First-principles data

Compound & Space group & System & Functional & Remark & Result & experiment \\
\hline
MnIrGe & P4/nmm & - & r2SCAN & - & mass per unit volume 11.01 g/cm^3; formation energy with respect to competing phases 58 meV per atom; cohesive energy per atom 5.11 eV per atom; Fermi-level density of states 0.33 per eV per atom & - \\
Mn2RuBr7 & C2/m & - & r²SCAN+U+rVV10 & - & maximum local moment m_max 4.55 Bohr magnetons; magnetic polarization J 0.00 T; energy gain of the FM state over the most stable alternative spin configuration -12 meV per magnetic atom & - \\
DyPt2Si & Pnma & - & PBE & - & ΔH_f -1.17 eV per atom & - \\
Ba2NbRhSe6 & P-3m1 & - & r2SCAN & - & cell volume per atom 26.4 Å³/atom & - \\
BaMgF4 & Cmc21 & - & PBE0 & - & calculated band gap 9.93 eV & optical gap = 9.5 eV (absorption onset from transmission and excitation spectra) \\
NaLi2Cu3O6 & C2/m & - & r2SCAN & - & mass per unit volume 4.50 g/cm^3; formation energy with respect to competing phases 25 meV per atom; cohesive energy per atom 3.96 eV per atom & - \\
MgZr2Br6 & P-3m1 & - & r²SCAN+rVV10 & - & net magnetization 0.00 μ_B/atom & - \\
Co2H & P-3m1 & transition: Curie & r²SCAN linear response, Monte Carlo & - & linear-response Curie temperature T_C 1847 K & - \\
TlAcO3 & Pnma & - & r2SCAN & - & ΔE for O2 release 1.98 eV per molecule; weight fraction released as O2 in the first step 1.7 % & - \\
Sr3Mn2Sb2Te2 & R-3m & - & r2SCAN & - & mass per unit volume 4.96 g/cm^3; formation energy with respect to competing phases 6 meV per atom; cohesive energy per atom 3.66 eV per atom & - \\
MgTiN2 & R-3m & - & HSE06 & - & calculated direct gap E_g^dir 2.59 eV; mass per unit volume 4.30 g/cm^3; formation energy with respect to competing phases -122 meV per atom & - \\
CoNiBe3 & P4/mmm & - & r2SCAN & - & net magnetization 0.00 μ_B/atom & - \\
MgGa2 & P63/mmc & - & r2SCAN & - & rigidity modulus 16 GPa; Young's modulus (Y) 45 GPa & - \\
In4SbAs3 & I-42m & - & r²SCAN+rVV10 & - & net magnetization 0.00 μ_B/atom & - \\
Cs2TiS3 & C2/m & - & r²SCAN+rVV10 & - & cell volume per atom 34.4 Å³/atom & - \\
Al(SO4)F & Pnna & - & HSE06 & - & ΔH_f -2.29 eV per atom & - \\
Ba(ClO4)2 & Fddd & - & r²SCAN+rVV10 & - & calculated direct gap E_g^dir 6.76 eV & - \\
BiSb2Br2 & C2/m & - & r²SCAN+rVV10 & - & net magnetization 0.00 μ_B/atom & - \\
LiCu3ZrS4 & P-43m & - & r2SCAN & - & mass per unit volume 3.95 g/cm^3; formation energy with respect to competing phases 56 meV per atom; cohesive energy per atom 4.36 eV per atom & - \\
TiCrGe & P-62m & - & r2SCAN & - & bulk modulus B 119 GPa & - \\
FeCoAl2 & I4/mmm & - & r2SCAN & - & ΔH_f -0.37 eV per atom & - \\
SrUAu6Si2 & P4mm & - & PBE & - & cell volume per atom 21.2 Å³/atom & - \\
Ca6Ni7 & R-3m & - & r2SCAN & the magnetic order is undecided & net magnetization 0.03 μ_B/atom & - \\
Mg4NiRh & I422 & - & r2SCAN & - & ΔH_f -0.26 eV per atom & - \\